When Mg0.25Zn0.75O (alloy, wurtzite, P63mc) is measured, the band gap is 3.8 eV (film, 300 K, optical absorption). PBE0@PBE predicts that MgZn3O4 [P3m1] (-2% uniaxial strain along [0001]) has a calculated energy band gap of 3.78 eV. PBE0@PBE gives tetragonal Al6 As1 P5 [P4̄m2, #115] (pressurized to 3 GPa) a calculated energy band gap of 2.69 eV. PBE+D3(BJ) gives TiPtS4 [P2/m] (on the lattice of HfPtS4) a calculated energy band gap of 0.30 eV. DFT-LDA gives hexagonal In1 N1 Sn2 [P6₃/mmc, #194] a calculated energy band gap of 0.00 eV. WC gives MgCdZnTe3 [P3m1] a calculated energy band gap of 1.12 eV. r²SCAN+D3(BJ) gives orthorhombic Ge1 S3 Se1 Sn1 [Ima2, #46] (under biaxial strain of +3% in the (001) plane, other dimensions fixed) a calculated energy band gap of 0.31 eV. revTPSS predicts that TlInZr2O6 [Amm2] has a calculated energy band gap of 2.98 eV. revPBE gives cubic Ni1 Pd1 [Pm3̄m, #221] a calculated energy band gap of 0.00 eV. As measured, unstrained Ga2 Hg1 S4 (I-4) has a band gap of 2.84 eV (single crystal, photoelectric measurements). HSE06@PBE gives orthorhombic Ga2 Hg1 S4 [Ama2, #40] (biaxial ε_∥ = +2.4%, (001) plane) a calculated energy band gap of 1.58 eV. MS2 gives SnGeTe4 [P-3m1] a calculated energy band gap of 0.00 eV. HSE06 hybrid DFT gives orthorhombic Hf1 O4 Sn1 [Cmmm, #65] (under biaxial strain of +3% in the (001) plane, other dimensions fixed) a calculated energy band gap of 3.40 eV. Measurements on MgCd3 (P63/mmc) find a band gap of 0 eV (DO_19, a metal, no gap). PBE+D3(BJ) predicts that D019 MgCd₃ [P6₃/mmc, #194] has a calculated energy band gap of 0.00 eV. r2SCAN meta-GGA gives Mg3Cd2O5 [Immm] a calculated energy band gap of 1.85 eV. Measurements on Pd0.5Co0.5 (alloy) at ambient pressure find a band gap of 0 eV (metallic, no gap). DFT-LDA gives rhombohedral Co1 Pd1 [R3̄m, #166] (pressurized to 3 GPa) a calculated energy band gap of 0.00 eV. HSE06@PBE predicts that monoclinic Ba2 La1 Nb1 O6 [C2/m, #12] (biaxial ε_∥ = -3.6%, (001) plane) has a calculated energy band gap of 4.83 eV. GGA-PBEsol predicts that tetragonal Hf1 O4 Zr1 [I4̄m2, #119] (biaxial ε_∥ = -1.5%, (001) plane) has a calculated energy band gap of 4.21 eV. AM05 gives hexagonal Sc1 Zn3 [P6₃/mmc, #194] a calculated energy band gap of 0.00 eV. DFT-LDA gives L12 Cu3Ag [Pm-3m] a calculated energy band gap of 0.00 eV. HSE06@PBE predicts that a freestanding sheet of Al2 B1 N3 (ε_biax = +2% in plane) has a calculated energy band gap of 4.25 eV. HSEsol gives Ba2SbTaO6 [Fm-3m] (at 10 GPa) a calculated energy band gap of 2.18 eV. revTPSS gives monoclinic Ge1 Hf2 O8 Zr1 [P2, #3] a calculated energy band gap of 4.03 eV. HSE06 hybrid DFT predicts that BaAl2TiO6 [P4/mmm] (at 1.5 GPa) has a calculated energy band gap of 1.34 eV. optB88-vdW predicts that rhombohedral Ni6 Pt1 [R3̄m, #166] (spin-polarized, FM) has a calculated energy band gap of 0.00 eV. PBE0@PBE predicts that rhombohedral Al1 Lu1 O3 [R3m, #160] (under biaxial strain of -3% in the (0001) plane, other dimensions fixed) has a calculated energy band gap of 6.70 eV. GGA-PBE predicts that orthorhombic Ag2 Au1 Ni3 Sn2 [Pmm2, #25] has a calculated energy band gap of 0.00 eV. PBEsol+U predicts that orthorhombic Cu3 In1 O2 [Pmma, #51] has a calculated energy band gap of 0.00 eV. Experimentally, WSi2 (hexagonal, P6222) has a band gap of 0.4 eV (film, from temperature dependence of resistivity, resistivity versus temperature). LDA+SOC predicts that tetragonal WSi₂ [I4/mmm, #139] (uniaxially strained by +2.4% along [110]) has a calculated energy band gap of 0.00 eV. Measurements on Si0.5Ge0.5 (alloy, amorphous) find an optical gap of 1.43 eV (film, hydrogenated a-Si,Ge:H, about 50 at.% Ge, magnetron sputtered, Tauc plot). GGA-PBE predicts that hexagonal Ge1 Si1 [P6̄m2, #187] has a calculated energy band gap of 0.34 eV. HSE06@PBE gives tetragonal K2 O6 Sb1 Ta1 [P4/mmm, #123] a calculated energy band gap of 1.87 eV. HSE06@PBE predicts that trigonal Pb1 S1 Se1 Sn1 [P3m1, #156] has a calculated energy band gap of 1.07 eV. Experiment gives SrTiO3 (Pm-3m) a band gap of 3.3 eV (perovskite). HSE06 hybrid DFT gives cubic SrTiO₃ [Pm3̄m, #221] a calculated energy band gap of 3.28 eV. Measurements on HfS2 (P-3m1) find a band gap of 1.96 eV (indirect). PBE0@PBE gives HfS2 [Pca21] a calculated energy band gap of 2.59 eV.